Simulation summary

beta-BiI (+0.5% uniaxial strain along [100]) was studied in r2SCAN+D3(BJ), where its cell parameter a equals 14.91 Å, its lattice parameter b equals 4.368 Å, its lattice constant c equals 10.62 Å, its crystallographic density D_x equals 6.809 g/cm^3, its mean distance to the closest neighbouring atom equals 3.082 Å and its shortest I–neighbor distance in the first coordination shell equals 3.110 Å. In experiments on BiI (C2/m), a = 14.213, b = 4.423, c = 19.939 Å (single crystal, 295 K, single-crystal X-ray diffraction, on the paper's own axes).

rhombohedral Ni2Ti2N3F3 [R3] (+2% biaxial strain in the (0001) plane, other dimensions held) was studied in DFT-PBE, where its maximum local spin moment equals 1.361 μB, its E_strained − E_unstrained equals 9.122 meV per atom and its mean in-plane stress σ_∥ (positive = tensile) equals 6.559 GPa.

Within rVV10, MoReTe4 [P-6m2] (at 1 GPa) is found to have a cell parameter a of 3.638 Å, a lattice constant c of 13.68 Å, a crystallographic density D_x of 8.390 g/cm^3, a mean distance to the closest neighbouring atom of 2.747 Å, a shortest Mo–neighbor distance in the first coordination shell of 2.770 Å and a maximum first-shell bond length around molybdenum of 2.770 Å.

Within SCAN, rhombohedral ordered PbS0.75Se0.125Te0.125 [R-3m] (-1% uniaxial strain along [0001]) is found to have an E_strained − E_unstrained of 0.446 meV per atom and a tension-positive uniaxial stress of -0.511 GPa.